DFT results

PbCo₂Sc₂ [P4/mbm] by r²SCAN -> magnetic moment 0.38 μ_B/atom
VCoAs [F-43m] by r²SCAN -> maximum magnetic moment on an individual atom 1.28 μ_B, magnetic polarization J 0.28 T, magnitude of the spin polarization at the Fermi level 100 %
MnNbSb₂ [P-3m1] by r2SCAN+rVV10 -> magnetic moment 0.95 μ_B/atom
CuTi₂H₂ [I4/mmm] by r2SCAN+D3 -> magnetic moment 0.00 μ_B/atom
ZnCuYSi₂ [I-4m2] by GGA-PBE -> magnetic moment 0.00 μ_B/atom
LaCaH₅ [P4/mmm] by r²SCAN -> electronic contribution to the dielectric constant from r2SCAN 5.66
orthorhombic PbCsCl₃ [Pnma] by r2SCAN+rVV10 -> rigidity modulus 8 GPa, elastic modulus (E) 21 GPa; vs lab value: PbCsCl3 (cubic perovskite, Pm-3m): shear modulus = 5.67 GPa (323 K, Hill average of single-crystal constants, pulse ultrasonic elastic constants)
CoBe2 [Fd-3m] by GGA-PBE -> magnetic moment 0.00 μ_B/atom
Pb2InI5 [I4/mcm] by r2SCAN+rVV10 -> volume per atom 37.0 Å^3/atom
Lu₂TeO₆ [P321], start: r²SCAN by GW (G0W0 from r2SCAN) -> calculated band gap 5.84 eV
CdTl2C6Se2 [P63mc] by r2SCAN+rVV10 -> rigidity modulus 33.7 GPa, elastic modulus (E) 85.1 GPa
In₂Sc [Cmmm] by r²SCAN -> rigidity modulus 41 GPa, elastic modulus (E) 102 GPa
Li4NF [I41/a] by HSE -> volume per atom 9.5 Å^3/atom
BiMnO3 [C2/c] by HSE -> calculated band gap 1.41 eV; vs lab value: band gap = 0.9 eV (monoclinic distorted perovskite, powder, soft X-ray emission and absorption)
Co₃Mn₂VAs₃ [Amm2] by r²SCAN -> magnetic moment 0.00 μ_B/atom
CsNaTe [P4/nmm] by r2SCAN+rVV10 -> magnetic moment 0.00 μ_B/atom
Pd₅SmAs [P4/mmm] by GGA-PBE -> E_form -0.66 eV/atom
Au₂Pd₅Y [P4/mmm] by r²SCAN -> magnetic moment 0.00 μ_B/atom
LiBO₂ [R-3m] by PBE0 -> E_form -1.71 eV/atom; vs lab value: LiBO2 (P21/c): formation enthalpy = -1032.2 kJ/mol (298.15 K)
Zn₂O₅Se [C2/c], NSP calculation by r²SCAN -> E_form -1.10 eV/atom
NbReO4Cl4 [Cm] by r²SCAN -> E_form -1.70 eV/atom
MgAl2Ge2 [P-3m1], (01-11) surface by r²SCAN -> workfunction 3.83 eV
SnGa₂Se₃ [P3m1] by r2SCAN+rVV10 -> ρ_calc 5.07 g/cc, formation energy with respect to competing phases 45 meV/atom, energy of cohesion 3.50 eV/atom
NiK₂O₂ [R-3m] by r²SCAN -> E_form -1.28 eV/atom